Simulation summary

La2CrO6 (space group C2/c) by DD-r2SCANH → theoretical largest energy gap near the Fermi level 4.241 eV, theoretical HOMO-LUMO gap 4.241 eV [lab value: band gap = 2.39 eV (powder, diffuse reflectance absorption edge)]
La2YLu3O9 (space group P3m1) by DFT-HSE06 → theoretical largest energy gap near the Fermi level 5.498 eV, theoretical HOMO-LUMO gap 5.498 eV
monoclinic Al3In3P5Sb (space group Cm, monoclinic), neutral lithium interstitial (Li_{i}), supercell size: 36 atoms by DFT-HSE06 → theoretical largest energy gap near the Fermi level 1.449 eV, theoretical HOMO-LUMO gap 0.000 eV
monoclinic ruthenium diselenide (space group C2/m, monoclinic), substitutional niobium on the ruthenium site (Nb_{Ru}), site fraction 1/12 by DFT-r2SCAN → theoretical largest energy gap near the Fermi level 0.215 eV, theoretical HOMO-LUMO gap 0.000 eV [lab value: undoped RuSe2 (pyrite, Pa-3): optical gap = 1.0 eV (polycrystal)]
orthorhombic silver orthothiophosphate (space group Pmn2_1, orthorhombic), substitutional aluminum on the phosphorus site (Al_{P}), site fraction 1/4 by DFT-HSE06 → theoretical largest energy gap near the Fermi level 2.127 eV, theoretical HOMO-LUMO gap 0.000 eV [lab value: undoped Ag3PS4 (Pmn21): band gap = 2.43 eV (powder, diffuse reflectance)]
Ag8SF6 (space group R-3), O substituting for F, 1 in 12 by DFT-HSE06 → theoretical largest energy gap near the Fermi level 0.743 eV, theoretical HOMO-LUMO gap 0.000 eV
Mg3V2O8 (space group Cmce), Ti substituting for Mg (site 2 of 2), 1 in 6 by DFT-HSE06 → theoretical largest energy gap near the Fermi level 2.258 eV, theoretical HOMO-LUMO gap 2.258 eV, total spin moment m_s of the cell 2 μB, largest single-site spin moment (m_max) 0.755 μB [lab value: undoped Mg3V2O8 (Cmce): optical gap = 3.85 eV (fundamental absorption boundary, optical absorption)]
orthorhombic MnGdCsSe3 (space group Cmcm, orthorhombic), substitutional iodine on the selenium site (I_{Se}) (next to 2 Mn), site fraction 1/18 by HISS (remark: not the ground state) → theoretical largest energy gap near the Fermi level 2.184 eV, total spin moment m_s of the cell 71 μB, largest single-site spin moment (m_max) 7.048 μB
Mo2S3Se (space group R3m) by HSE06+D3(BJ) → theoretical largest energy gap near the Fermi level 0.707 eV, theoretical HOMO-LUMO gap 0.707 eV [lab value: Mo2S3Se (alloy, P63/mmc): optical gap = 1.79 eV (1 layer, photoluminescence)]
triclinic Zn2BaB2O6 (space group P-1, triclinic), substitutional silver on the zinc site (Ag_{Zn}), site fraction 1/6 by PBEsol+D3 → theoretical largest energy gap near the Fermi level 2.675 eV, theoretical HOMO-LUMO gap 0.278 eV
tetragonal ordered InAs0.875Sb0.125 (space group P-4m2, tetragonal), substitutional titanium on the indium site (Ti_{In}) (next to 3 As and 1 Sb), site fraction 1/16 by r2SCANh (remark: doubtful) → theoretical largest energy gap near the Fermi level 0.625 eV
tetragonal barium dioxide (space group I4/mmm, tetragonal) by GW (G₀W₀@r2SCAN) → theoretical largest energy gap near the Fermi level 3.991 eV, theoretical HOMO-LUMO gap 3.991 eV
orthorhombic AlIn5P4Sb2 (space group Pmm2, orthorhombic), neutral antisite antimony on the indium sublattice (Sb_{In}) (next to 3 P and 1 Sb), supercell size: 24 atoms by DFT-HSE06 → theoretical largest energy gap near the Fermi level 0.335 eV, theoretical HOMO-LUMO gap 0.335 eV, total spin moment m_s of the cell 0.000 μB, largest single-site spin moment (m_max) 0.000 μB
rhombohedral ordered ZnS0.6Te0.4 (space group R3m, rhombohedral) by DFT-HSE06 → theoretical largest energy gap near the Fermi level 1.147 eV, theoretical HOMO-LUMO gap 1.147 eV
β-Sr2SiO4 (space group P21/c), Ir substituting for Si, 1 in 4 by DD-r2SCANH → theoretical largest energy gap near the Fermi level 4.437 eV, theoretical HOMO-LUMO gap 4.437 eV, total spin moment m_s of the cell 3 μB, largest single-site spin moment (m_max) 1.846 μB
beta-tricalcium dinitride, substitutional bismuth on the calcium site (Bi_{Ca}), site fraction 1/18 by DFT-HSE06 → theoretical largest energy gap near the Fermi level 0.804 eV, theoretical HOMO-LUMO gap 0.804 eV, total spin moment m_s of the cell 1 μB, largest single-site spin moment (m_max) 0.172 μB [lab value: undoped Ca3N2 (α, anti-bixbyite, Ia-3): band gap = 1.55 eV]
YTlSeTe (space group R3m), neutral Se interstitial, 28-atom cell by HISS → theoretical largest energy gap near the Fermi level 1.746 eV, theoretical HOMO-LUMO gap 1.746 eV
Y3Sc5N8 (space group C2/m), neutral Sc vacancy (site 1 of 3), 32-atom cell by DD-RSH-CAM (remark: doubtful: the moment doesn't fit the electron count, so bands are partly filled on this k-mesh) → theoretical largest energy gap near the Fermi level 0.472 eV, theoretical HOMO-LUMO gap 0.000 eV, total spin moment m_s of the cell 2 μB, largest single-site spin moment (m_max) 0.451 μB
rhombohedral HgB2SnO6 (space group R-3, rhombohedral), neutral oxygen vacancy (V_{O}), supercell size: 40 atoms by DFT-r2SCAN → theoretical largest energy gap near the Fermi level 1.944 eV, theoretical HOMO-LUMO gap 1.944 eV
tetragonal Ga3PAsSb (space group P-4m2, tetragonal) by r2SCAN+D3(BJ) → theoretical largest energy gap near the Fermi level 0.653 eV, theoretical HOMO-LUMO gap 0.653 eV
3R-CuLaO2, substitutional gallium on the copper site (Ga_{Cu}), site fraction 1/8 by AM05 → theoretical largest energy gap near the Fermi level 1.164 eV, theoretical HOMO-LUMO gap 1.164 eV
triclinic CuRb4Si2O7 (space group P-1, triclinic), neutral oxygen vacancy (V_{O}) (site 3 of 4), supercell size: 28 atoms by DFT-HSE06 → theoretical largest energy gap near the Fermi level 2.047 eV, theoretical HOMO-LUMO gap 2.047 eV, total spin moment m_s of the cell 2 μB, largest single-site spin moment (m_max) 0.693 μB
GaAl5P6 (space group P-4m2) by DFT-HSE06 → theoretical largest energy gap near the Fermi level 2.284 eV, theoretical HOMO-LUMO gap 2.284 eV
tetragonal ZnPtC4N4 (space group P4_2/mcm, tetragonal) by DFT-PBEsol → theoretical largest energy gap near the Fermi level 4.002 eV, theoretical HOMO-LUMO gap 4.002 eV
tetragonal ReOCl4 (space group I4, tetragonal), neutral oxygen vacancy (V_{O}), supercell size: 30 atoms by DFT-HSE06 → theoretical largest energy gap near the Fermi level 0.657 eV, theoretical HOMO-LUMO gap 0.657 eV, total spin moment m_s of the cell 5 μB, largest single-site spin moment (m_max) 1.132 μB
zinc-blende cadmium(II) selenide (space group F-43m, cubic) by rev-vdW-DF2 → theoretical largest energy gap near the Fermi level 0.457 eV, theoretical HOMO-LUMO gap 0.457 eV [lab value: band gap = 1.77 eV (cubic, 0 K value)]
orthorhombic silver gallate (space group Pna2_1, orthorhombic) by DFT-HSE06 → theoretical largest energy gap near the Fermi level 1.857 eV, theoretical HOMO-LUMO gap 1.857 eV [lab value: band gap = 2.19 eV (powder)]
delta′-strontium metasilicate (space group P2_1/c, monoclinic) by DSH → theoretical largest energy gap near the Fermi level 8.652 eV, theoretical HOMO-LUMO gap 8.652 eV
K2IrF6 (space group P-3m1) by r2SCANh → theoretical largest energy gap near the Fermi level 2.436 eV, theoretical HOMO-LUMO gap 1.431 eV, largest single-site spin moment (m_max) 0.784 μB
cubic ordered Mg0.75Zn0.25O (space group P-43m, cubic) by SOGGA11 → theoretical largest energy gap near the Fermi level 2.849 eV, theoretical HOMO-LUMO gap 2.849 eV
trigonal Al9Ga15Se12PS11 (space group P31m, trigonal) by M06-SX → theoretical largest energy gap near the Fermi level 0.784 eV, theoretical HOMO-LUMO gap 0.152 eV, largest single-site spin moment (m_max) 0.181 μB
corundum-type gallium sesquioxide, substitutional gold on the gallium site (Au_{Ga}), 6.25% Au doping by HSEsol → theoretical largest energy gap near the Fermi level 2.378 eV, theoretical HOMO-LUMO gap 2.378 eV, total spin moment m_s of the cell 2 μB, largest single-site spin moment (m_max) 0.956 μB [lab value: undoped Ga2O3 (α, corundum, R-3c): band gap = 5.1 eV]